Calculated properties

Li7NbO6 [R3] by HSE06 (on a learned potential's structures, which DFT didn't relax again where its forces were small, with any size correction from that potential's own relaxations, and in HSE06's lattice) (remark: here with no correction for the supercell's size) -> lowest barrier to long-range interstitial Cu migration with the HSE06 hybrid functional 0.9 eV
BMg [R-3m] by DFT-r2SCAN -> E_form -0.1 eV per atom
H4Si2C2OF2 [Imm2] by DFT-HSE06 -> calculated energy gap 6.6 eV
calcium metagermanate perovskite [Pnma] by DFT-HSE06 -> E_form -2.3 eV per atom [measured: CaGeO3 (P-1): formation enthalpy = -1280 kJ/mol (298 K, thermochemical tables)]
orthorhombic CsH3Mg by r²SCAN+rVV10 -> density ρ 3.15 g/cm³, energy relative to the most stable decomposition products -4 meV atom⁻¹, cohesive energy 2.28 eV per atom
AlLiPd2 [Fm-3m] by DFT-r2SCAN -> density ρ 7.65 g/cm³, energy relative to the most stable decomposition products -40 meV atom⁻¹, cohesive energy 4.15 eV per atom, D(EF) 0.42 per eV per atom
P4PtSe8Zr8 [R-3m] by DFT-r2SCAN -> K0 77 GPa
GdInTeO6 [P321] by BEEF-vdW (remark: the magnetic order is undecided) -> maximum local moment m_max 6.82 Bohr magnetons, magnetization 0.22 T, min(E_non-FM) − EFM 0.0 meV per magnetic atom
La3Sb2Sr [P4/nmm] by r²SCAN+rVV10 -> V/N 34 A^3/atom
SiC (silicon carbide) [Pnma] by DFT-r2SCAN -> energy of the next band above the CBM at the same k-point, relative to the CBM 0.04 eV, smallest separation ΔE_min to the next band for near-edge hole states 0.00 eV, mh* along the lightest direction 0.79 m_e, maximum eigenvalue of the hole effective-mass tensor 2.69 m_e, splitting between the spin-up and spin-down valence band maxima 0.00 eV, separation ΔE between the top valence band and the next lower band at the hole band edge 0.02 eV [measured: SiC (phase not stated): hole mass = 1 m_e (mean value)]
Cs5PtRbTe2(100) surface [Pm] by r²SCAN+rVV10 -> specific surface energy 0.3 J/m²
Ce3N3O [I-43m] by DFT-r2SCAN -> density ρ 6.06 g/cm³, energy relative to the most stable decomposition products 167 meV atom⁻¹, cohesive energy 6.09 eV per atom, D(EF) 0.92 per eV per atom
GdHf16Ta(CN2)9N18 [P3m1] by r²SCANh -> V/N 12 A^3/atom
BiCuF8 [P-1] by HSE06+D3 -> calculated min. direct gap 1.57 eV, density ρ 4.76 g/cm³, energy relative to the most stable decomposition products 70 meV atom⁻¹
AlInS3 [Cc] by DFT-HSE06 -> magnetic moment per atom 0.0 μB per atom
Ba2H4Pt [Pnma] by r²SCAN+rVV10 -> V/N 18 A^3/atom
C3Hf6N5 [P-3m1] by DFT-r2SCAN -> E_form -1.4 eV per atom
Ag2Ge2O7 [C2/c] by DFT-HSE06 -> calculated min. direct gap 1.86 eV
Ga2Ir3Zn [P-3m1] by DFT-r2SCAN -> magnetic moment per atom 0.0 μB per atom
CsCa3SiAs [P4/nmm] by DFT-r2SCAN -> calculated min. direct gap 1.20 eV
half-Heusler IrSnTa by DFT-HSE06 -> calculated energy gap 1.6 eV [measured: optical gap = 2.4 eV (diffuse reflectance)]
Nb6Si2O11 [C2/m] by DFT-r2SCAN -> calculated energy gap 0.0 eV
Ni4As3P2 [P-6m2], (11-22) surface, no spin by DFT-r2SCAN -> WF 5.0 eV
AlB8Li4 [I4/mmm] by DFT-r2SCAN -> density ρ 1.79 g/cm³, cohesive energy 4.35 eV per atom, D(EF) 0.237 per eV per atom